First-principles data

Crystal  Space group  System  Functional  Remark  Result  experimental value
trigonal AlBNP  P3m1, no. 156  (0001)-plane biaxial strain: +2.4%, cell clamped out of plane  GW (G0W0@PBE)  -  calculated band-gap energy 2.23 eV  -
B2 AgMg  Pm-3m, no. 221  -  DFT (r2SCAN)  -  electron-phonon coupling constant λ 0.234; electron mean free path λ (300 K) 26.02 nm  -
zinc-blende BeSe  F-43m  at 10 GPa  GW (G0W0@PBE)  -  calculated band-gap energy 3.51 eV  BeSe (F-43m) at ambient pressure: band gap = 4.2 eV
antifluorite Li2Se  Fm-3m  +0.8% uniaxial strain along [001]  DFT (PBEsol)  -  calculated band-gap energy 2.79 eV  -
trigonal GaBNP  P3m1, no. 156  -  DFT (PBEsol)  -  bulk modulus B0 167 GPa  -
delafossite CuInO2  R-3m  -  DFT (PBEsol)  -  single-crystal elastic constant C44 17.54 GPa; ν (Hill average) 0.376; polycrystalline longitudinal sound velocity 5.368 km/s; speed of sound (shear waves, polycrystal) 2.394 km/s; Debye temperature (elastic) 336.2 K  -
rhombohedral ordered Sc0.5Al0.5N  R3m, no. 160  uniaxial [1-100] strain of +0.8%  LAK  doubtful  hole eff. mass (directional harmonic avg.) 2.252 m₀  -
rocksalt lithium bromide  Fm-3m, no. 225  -  GLLB-SC  -  calculated band-gap energy 8.52 eV  band gap = 7.6 eV (rock salt, mostly low-temperature values)
L12 scandium trialuminide  Pm-3m, no. 221  -  DFT (PBE)  -  mean atomic volume 17.3 Å³ per atom  -
Ru4Al3Si  Im-3m  -  WC  -  density of states within about 0.4 eV of the Fermi energy 0.576 states/eV per atom  -
Hf2Ir  I4/mcm  -  DFT (r2SCAN)  -  ρ_calc 15.32 g/cm³; average nearest-neighbor distance ⟨dNN⟩ 2.776 Å; a 6.439 Å; lattice constant c 5.741 Å; ⟨dNN⟩ (Hf site, 15-fold coordination) 3.247 Å  -
aluminum nitride  -  (0001)-plane biaxial strain: -1%  DFT (PBEsol)  -  CBM effective mass 0.30 m₀  -
AlB2-type yttrium diboride  -  under 3 GPa  DFT (PBE)  -  density of states within about 0.2 eV of the Fermi energy 0.321 states/eV per atom; mean Fermi speed 6.072 10⁵ m/s  -
trigonal AlIn2N3  P-3m1, no. 164  -  DFT (PBEsol)  -  single-crystal elastic constant C33 422.7 GPa; single-crystal elastic constant C44 111.3 GPa; ν (Hill average) 0.257; polycrystalline longitudinal sound velocity 6.944 km/s; speed of sound (shear waves, polycrystal) 3.973 km/s; Debye temperature (elastic) 588.4 K  -
tetragonal W2Nb2C3  I4/mmm, no. 139  -  DFT (r2SCAN)  -  lowest ω_opt(Γ) (< 0 if imaginary) 93.49 cm^-1  -
gamma-CuI  F-43m  -  vdW-DF  -  polycrystalline longitudinal sound velocity 2.986 km/s; speed of sound (shear waves, polycrystal) 1.398 km/s; Debye temperature (elastic) 148.6 K  longitudinal speed of sound = 2.797 km/s (zincblende, single crystal, 300 K, Hill average of single-crystal constants, ultrasonic pulse), Debye temperature = 165 K (from elastic constants, from the elastic constants measured by Hanson et al.)